| Compound | Symmetry | Case | Functional | Remark | net magnetic moment μ [μ_B/atom] | experiment |
|---|---|---|---|---|---|---|
| CdMnO2 | R-3m | +2.4% biaxial strain in the (0001) plane | r2SCAN | - | 1.25 | - |
| Ni3Fe | Pmmn | +3% biaxial strain in the (001) plane | r2SCAN | - | 1.29 | unstrained Fe0.25Ni0.75 (Pm-3m): saturation moment per atom = 1.22 μB (single crystal, 300 K, atomically ordered, volume magnetization) |
| ordered CrICl₀.₅Br₁.₅ | - | atomically thin sheet | PBEsol+U | - | 0.75 | - |
| orthorhombic MnYBaO₄ | Pnma | - | PBE+U | - | 0.00 | - |
| RuFe | R-3m | - | r2SCAN | not the ground state | 1.36 | - |
| FeCo2Ni | P4/mmm | +1% uniaxial strain along [100] | PBE | - | 1.53 | - |
| rutile CoF₂ | - | - | PBEsol+U | - | 0.00 | - |
| orthorhombic Co₂RhRu | Cmmm | (001) in-plane biaxial strain of -0.8% | PBE | - | 0.49 | - |
| orthorhombic Mn₃ScBa₂O₇ | Pmmm | - | r2SCAN | - | 0.98 | - |
| CdMn2SnO6 | P-3m1 | - | optB88-vdW | - | 0.76 | - |
| MnZn5O6 | Cm | - | PBE | not the ground state | 0.41 | - |
| cubic VLuSr₂O₆ | Fm3̄m | - | r2SCAN | - | 0.00 | - |
| tetragonal ordered Ni₃Ga₀.₅Al₀.₅ | P4/mmm | at 4.5 gigapascals | PBEsol | - | 0.17 | - |
| orthorhombic Pd₂Pt₂Fe₃Mn | Pmmm | - | r²SCAN+rVV10 | - | 1.86 | - |
| tetragonal MnZnAs | P4/nmm | - | r2SCAN | - | 0.00 | - |
| hexagonal VMoS₂Se₂ | P6̄m2 | (0001) in-plane biaxial strain of -1.5% | PBE+D3(BJ) | - | 0.11 | - |
| Mn3Fe3Ga2 | Amm2 | - | LDA | - | 1.09 | - |
| HfTi2VO8 | Pmmm | - | PBE | - | 0.08 | - |
| cubic Al₂CoO₄ | Fd3̄m | (001) in-plane biaxial strain of +3.6% | PBEsol | - | 0.00 | - |
| rhombohedral Ti₂NiMgO₆ | R3 | (0001) in-plane biaxial strain of +2% | HSE06 | - | 0.20 | - |
| orthorhombic PtCoB | Fmmm | - | PBEsol | - | 0.36 | - |
| trigonal ordered Hf₀.₂₅Zr₀.₂₅Ti₀.₅Cr₂ | P3m1 | lattice parameters set to HfZrTi₂W₈ values | PBEsol | doubtful | 0.05 | - |
| MnAl | Pm-3m | - | PBEsol | - | 0.93 | - |
| tetragonal V₂SO₆ | P4₂/mnm | - | r2SCAN | - | 0.22 | - |
| trigonal CuCo₂ | P3̄m1 | (0001) in-plane biaxial strain of +2% | r2SCAN | - | 1.16 | - |
| PtNi | R-3m | - | PBE | - | 0.49 | Ni0.5Pt0.5 (alloy, Fm-3m): saturation moment per atom = 0.22 μB (average moment per atom) |
| orthorhombic RhCoBO₄ | Pnma | - | PBE+U | - | 0.00 | - |
| rhombohedral ZnMnO₃ | R32 | (0001) in-plane biaxial strain of +3% | LDA | - | 0.00 | - |
| orthorhombic NbRuO₄ | Cmmm | - | SCAN | - | 0.17 | - |
| tetragonal Co₂Sr₂O₅ | P4/mmm | antiferromagnetic order between adjacent (100) planes | PBE | - | 0.05 | - |
| monoclinic H₄MnO₂BrCl | Cm | - | PBE | - | 0.56 | - |
| monoclinic Cu₄Pd₃Pt₂Fe₃ | P2/m | - | PBEsol | not the ground state | 0.94 | - |